Simulation summary

Formula & Symmetry & System & Theory & Result & experimental value \\
\hline
MnMgS$_{2}$ & Pnnm & - & r2SCAN & volume 17.5 Å³/atom & - \\
Cr$_{2}$NaO$_{4}$ & Pnma & - & r2SCAN & largest atomic moment 2.12 μB; magnetisation 0.86 T; size of the spin polarisation at Fermi level 100 %; lead of parallel spins over the best other order 12 meV per magnetic atom & - \\
VMnCu$_{2}$Cl$_{6}$ & R-3 & - & PBE & net magnetic moment 0.20 μB/atom & - \\
FeB & I41/amd & - & r2SCAN & formation energy -0.26 eV/atom & FeB (Pnma): formation enthalpy = -71.1 kJ/mol (298 K) \\
Mn$_{2}$NbSb$_{3}$ & P6$_{3}$/mcm & - & r2SCAN & largest atomic moment 3.91 μB; magnetisation 0.71 T; size of the spin polarisation at Fermi level 10 %; lead of parallel spins over the best other order 33 meV per magnetic atom & - \\
Co$_{4}$Hf$_{3}$Si$_{4}$ & Immm & - & PBE & formation energy -0.80 eV/atom & - \\
NiFeO$_{5}$As & C2/c & double counting: following, kelvin: 600 & PBEsol+DMFT at 600 K, paramagnetic & paramagnet's gap by DMFT 3.2 eV; paramagnet's largest lasting local moment along one axis by DMFT 4.7 μB; largest instantaneous local moment along one axis by DMFT 4.75 μB & - \\
NaMn2CuP2 & I4mm & - & r2SCAN & volume 19.6 Å³/atom & - \\
Ta$_{4}$EuC$_{4}$N & R3m & - & r2SCAN & shear modulus 184 GPa; Young's modulus 449 GPa & - \\
K$_2$TiS$_3$ & C2/m & - & r2SCAN & calculated band gap 1.59 eV & - \\
Ge$_{2}$SbTe$_{2}$ & Cm & - & r²SCAN+D4 & volume 28.6 Å³/atom & - \\
Pd$_{3}$Th$_{3}$Sb$_{4}$ & I-43d & - & PBE & density 10.19 g/cm³; energy above competing phases -160 meV/atom; cohesive energy 5.12 eV/atom & - \\
NbCsF$_{3}$ & Pm-3m & - & r2SCAN & volume 17.6 Å³/atom & - \\
UPdAs & C2/m & pH: 7 & a Pourbaix diagram (r²SCAN, with tabulated energies of ions and oxides) & driving force to decompose in water at pH 7 and 0 V 1.26 eV per atom; share of its atoms other than O and H that dissolve or leave as gas at pH 7 and 0 V 0.0 %; volume of the solids with oxygen that it turns into at pH 7 and 0 V, over its own 0.7 & - \\
Ba3BeS4 & I-43m & - & HSE06 & net magnetic moment 0.00 μB/atom & - \\
FeRe$_{3}$V$_{3}$Si & R3m & - & r2SCAN & largest atomic moment 0.77 μB; magnetisation 0.00 T; size of the spin polarisation at Fermi level 0.0 %; lead of parallel spins over the best other order -2.3 meV per magnetic atom & - \\
Cs7Ni2Cl11 & C2/m & - & r²SCAN+U & largest atomic moment 1.67 μB; magnetisation 0.00 T; lead of parallel spins over the best other order -3.9 meV per magnetic atom & - \\
B2 ZnLu & - & - & r2SCAN & formation energy -0.38 eV/atom & - \\
VCr$_{2}$O$_{6}$ & Pna2$_{1}$ & - & r²SCANh & calculated least direct gap 0.64 eV; density 4.82 g/cm³ & - \\
Co$_{3}$SbO$_{6}$ & R3 & - & r²SCAN+U & formation energy -1.41 eV/atom & - \\
VFe$_{3}$Mn$_{2}$O$_{8}$ & Cm & - & r²SCAN+U & largest atomic moment 4.11 μB; magnetisation 0.23 T & - \\
LuCl$_{3}$ & R-3c & - & r²SCAN+rVV10 & net magnetic moment 0.00 μB/atom & - \\
BiAsTeSe$_{2}$ & P2$_{1}$/c & - & r²SCAN+D4 & density 6.40 g/cm³; energy above competing phases 48 meV/atom & - \\
V3Cr2B12 & R-3m & - & r2SCAN & largest atomic moment 1.64 μB; magnetisation 0.00 T; size of the spin polarisation at Fermi level 0.0 % & - \\